Simulation summary

* HfTi2O6 in C2, Zr substituting for Hf, 1 in 4: PET-OMAD-S (machine-learned potential) substitution energy 0.24 eV
* (10-10)-oriented hexagonal close-packed silver surface, thickness t = 4.9 Å: revPBE calculated band gap 0.00 eV; vs experiment: bulk Ag (Fm-3m): band gap 0 eV (a metal, no gap)
* Sb2 Sn1 Te4 in R-3m: MACE-MPA-0 (machine-learned potential) (remark: doubtful: it includes the strain energy of another functional's geometry) energy of formation -0.20 eV/atom; vs experiment: formation enthalpy -140.4 kJ/mol, or -0.2079 eV/atom (298 K, EMF)
* lead titanate in Cmm2, P incorporated on the O sublattice (2-fold site), (110)-oriented, in-plane biaxial strain of -2.4%, 1 of 24 sites doped: PBE lattice constant a 5.298 Å, lattice constant b 5.639 Å, lattice constant c 4.637 Å, mean distance from the doped site to its 2 nearest neighbours 2.374 Å, change in volume per atom 2.504 %
* CsRbClI in P4mm, neutral Cl-on-I antisite, 32-atom cell, from the pure elements: PBE defect formation energy -0.74 eV
* (001)-oriented Al2 O7 Si2 surface in C2/c, thickness t = 4.4 Å: r²SCAN electron affinity 1.98 eV
* Ge2 Si4 Ta1 W2 in Cm: MACE-MPA-0 (machine-learned potential) lowest optical phonon at the zone centre (negative if imaginary) 124.7 cm⁻¹
* (010)-oriented Hf1 N3 Nb1 Zr1 surface in Imm2, thickness t = 8.9 Å: PBEsol mean distance to the nearest neighbour 2.182 Å, distance between the film's outermost nuclei 6.980 Å, shortest distance between two atoms 2.119 Å
* (0001)-oriented 4H-germanium surface, 13.2 Å thick hydrogen-passivated film: HSE06 calculated band gap 0.95 eV
* Ge1 Ni1 Pt1 Si1 in Pmn21: SevenNet-l3i5 (machine-learned potential) energy of formation -0.51 eV/atom
* As1 Ga1 In1 P1 in P3m1, Pb incorporated on the In sublattice, 1 of 9 replaced: HSE03 (remark: doubtful: the step to a band edge, which was taken from another method's bands, may not hold here) calculated widest gap near the Fermi level 0.595 eV, calculated gap between filled and empty levels 0.000 eV
* (010)-oriented orthorhombic platinum silicide surface, thickness t = 5.5 Å: PET-OMat-S (machine-learned potential) surface energy 1.37 J/m2
* cesium hexafluorostannate in P-3m1: PBE energy of formation -2.76 eV/atom
* Hf1 O5 W1 in Cc: LDA (remark: doubtful) hole mass (harmonic mean over directions) 2.784 m_e
* Hf1 S8 Sn2 Zr1 in Pm, 2D sheet, 2L: optB88-vdW electron affinity 5.67 eV
* Al3 As3 In1 Sb1 in Cm: PBEsol volume 25.6 Å³/atom